In6AlAs6Sb (space group R3m), at 1 GPa / PET-MAD-S 1.6 (machine-learned potential) / volume: 28 Å³ per atom
alpha-Ge3N4 / r²SCAN / density: 5.242 g/cm³ / mean distance to the nearest neighbour: 1.832 Å / lattice constant a: 8.215 Å / lattice constant c: 5.940 Å / mean distance from Ge to its 4 nearest neighbours: 1.839 Å; vs experiment: density = 5.25 g/cm³ (α), a = 8.202, c = 5.941 Å (powder)